First-principles data

Formula	Symmetry	System	Method	Remark	Result	measured
kesterite CZGeS	I-4	biaxially strained by +3% in the (110) plane, cell otherwise fixed	HSE06	-	theoretical minimum direct band gap 1.805 eV; strain energy 17.75 meV/atom; mean in-plane normal stress in the tension-positive convention 4.660 GPa	unstrained Cu2ZnGeS4 (I-4): band gap = 2.25 eV (single crystal, spectroscopic ellipsometry at room temperature)
tetragonal Ga2AlP2As	I-4m2	-2.25% equibiaxial strain in (001)	DD-RSH-CAM	-	theoretical minimum direct band gap 2.429 eV	-
inverse spinel MgGa2O4	Imma	-	r²SCAN+D3(BJ)-ATM	-	theoretical minimum direct band gap 3.495 eV	-
ε-indium(II) selenide	-	+1% uniaxial deformation along [11-20]	RS-DDH	-	theoretical minimum direct band gap 1.131 eV	unstrained InSe (P-6m2): band gap = 1.31 eV (4 K, near-band-edge photoluminescence peak)
monoclinic Sc3AsS2Se4	Cm	+0.75% uniaxial deformation along [010]	rVV10	-	theoretical minimum direct band gap 0.988 eV	-
orthorhombic AgAlC4P2N2	Cmm2	-	HSE06	-	theoretical minimum direct band gap 4.266 eV	-
BiSeO	I4/mmm	+2% uniaxial strain along [001], other dimensions held	SCAN+rVV10	-	theoretical minimum direct band gap 0.716 eV	-
monoclinic PoCl	C2/m	+0.75% equibiaxial strain in (001)	HSE06+D3(BJ)	-	theoretical minimum direct band gap 1.011 eV	-
MgHgZn2Se4	P3m1	-	ωB97X	-	theoretical minimum direct band gap 5.545 eV	-
WN2	P-6m2	-2.4% biaxial strain in the (10-10) plane	N12-SX	-	theoretical minimum direct band gap 2.269 eV	-
cubic LiScC	F-43m	-	LDA	-	theoretical minimum direct band gap 0.947 eV	-
Au2HgGeTeSSe2	P1	on the lattice of Ag2HgGeTeSSe2	PBEsol	-	theoretical minimum direct band gap 0.459 eV	-
trigonal Be3Zn3SeTe5	P3m1	-	B3LYP	-	theoretical minimum direct band gap 2.289 eV	-
orthorhombic In4GaPAs4	Imm2	-	r2SCAN	-	theoretical minimum direct band gap 0.287 eV	-
cassiterite (tin(IV) oxide)	-	biaxially strained by +1.5% in the (100) plane, cell otherwise fixed	QSGW	-	theoretical minimum direct band gap 3.460 eV	unstrained SnO2 (P42/mnm): band gap = 3.47 eV (298 K)
orthorhombic CsKAu2F8	Imm2	-	HSE06	-	theoretical minimum direct band gap 4.990 eV; directionally averaged hole effective mass (harmonic mean) 3.157 m₀	-
orthorhombic SrNbNO2	Ima2	-	GW (G₀W₀@r²SCAN)	-	theoretical minimum direct band gap 2.997 eV	SrNbNO2 (alloy, I4/mcm): band gap = 1.9 eV (optical absorption edge)
monoclinic Na3Ag2AuF6	C2/m	-	AK13	-	theoretical minimum direct band gap 3.091 eV	-
Cd2SSe	Pmc21	-	B1WC	-	theoretical minimum direct band gap 1.760 eV	-
calcite-type zinc(II) carbonate	-	under 4.5 GPa	HSE06	-	theoretical minimum direct band gap 6.890 eV	-
CdSb-type zinc monoarsenide	-	under 16 GPa	revM11	doubtful	theoretical minimum direct band gap 6.284 eV	-
half-Heusler TiPdGe	-	-	HSE06	-	theoretical minimum direct band gap 2.012 eV	-
rhombohedral LiLa2NbO6	R3	-	r2SCAN	doubtful	theoretical minimum direct band gap 4.071 eV	-
orthorhombic barium zinc oxide (BaZnO2)	Cmcm	-0.5% equibiaxial strain in (001)	M06-SX	-	theoretical minimum direct band gap 4.223 eV	-
rhombohedral MgBi2Te4	R-3m	under +1.2% shear between [0001] and [1-100]	rVV10	-	theoretical minimum direct band gap 0.452 eV	-
half-Heusler lithium zinc phosphide	-	under 12 GPa	HSE06	-	theoretical minimum direct band gap 3.336 eV	-
AlSnSe3	P-31m	on the lattice of InSnSe3	HSE06+D3(BJ)	-	theoretical minimum direct band gap 1.363 eV	-
CdIn2Se4	I4/m	-	DD-r²SCANH	-	theoretical minimum direct band gap 2.352 eV	CdIn2Se4 (P-42m): smallest direct gap = 1.72 eV (photocurrent spectral response in a photoelectrochemical cell)
rhombohedral diindium trisulfide (In2S3)	R-3c	-	evGW@r²SCAN	-	theoretical minimum direct band gap 1.731 eV	In2S3 (β, I41/amd): smallest direct gap = 2.03 eV (300 K, optical)
K2CaH3F	Immm	+1% biaxial strain in the (001) plane, other dimensions held	mBJ	-	theoretical minimum direct band gap 5.711 eV	-
cubic Ba2CdSeO6	Fm-3m	-	MS2	-	theoretical minimum direct band gap 0.258 eV	-
tetragonal RbInS2	I-4m2	-	DSH	-	theoretical minimum direct band gap 3.496 eV	-